Calculated properties

orthorhombic In3PAsSb (Imm2) | PET-OMat-S (machine-learned potential) | ΔEf -0.2 eV per atom
Ga2NP (P-6m2) | PBE+D3(BJ) (remark: doubtful: it relaxed to a cell whose proportions differ from the given one's by over 8%) | ΔEf 0.4 eV per atom
orthorhombic VLiK2S4 (Fddd) | DFT-PBEsol | ΔEf -1.2 eV per atom
orthorhombic Pb2Cs2Br3I3 (Pmm2) | DFT-PBE | ΔEf -1.3 eV per atom
Sc2Cr5C4 (Pbam) | DFT-PBE | ΔEf 0.0 eV per atom
trigonal SnZrS3Se (P3m1) | r2SCAN+D3(BJ) | ΔEf -1.2 eV per atom
KTaO3 (Pm-3m), started as P4/mbm | DFT-PBEsol | ΔEf -2.7 eV per atom; vs lab value: formation enthalpy -1408 kJ/mol (perovskite, powder, calorimetry)
orthorhombic TaTiS4 (Cmmm) | MACE-MPA-0 (machine-learned potential) | ΔEf -1.0 eV per atom
tetragonal AlLa6Mg (P4/mmm) | optB88-vdW (remark: doubtful: it includes the strain energy of another functional's geometry) | ΔEf -0.1 eV per atom
tetragonal NbTi2HfN4 (P4mm) | PET-MAD-S 1.6 (machine-learned potential) | ΔEf -1.8 eV per atom
stishovite (SiO2) (P42/mnm) | DFT-PBE | ΔEf -2.5 eV per atom; vs lab value: formation enthalpy -874.4 kJ/mol, or -3.0207 eV/atom (stishovite, 298 K)
monoclinic Al3In5N8 (C2/m), C2/m-ordered, unlike-pair fraction 58% | vdW-DF2 (remark: doubtful: it includes the strain energy of another functional's geometry) | ΔEf -0.2 eV per atom
HfSSe (P3m1) | DFT-PBEsol (remark: doubtful: it includes the strain energy of another functional's geometry) | ΔEf -1.5 eV per atom
In3PAs2 (P63mc) | DFT-PBEsol | ΔEf -0.2 eV per atom
Ni6ZnAlC2 (P4/mmm) | MACE-MPA-0 (machine-learned potential) | ΔEf -0.2 eV per atom
hexagonal Co2FeCrP2 (P-62m) | PET-OMat-S (machine-learned potential) | ΔEf -0.5 eV per atom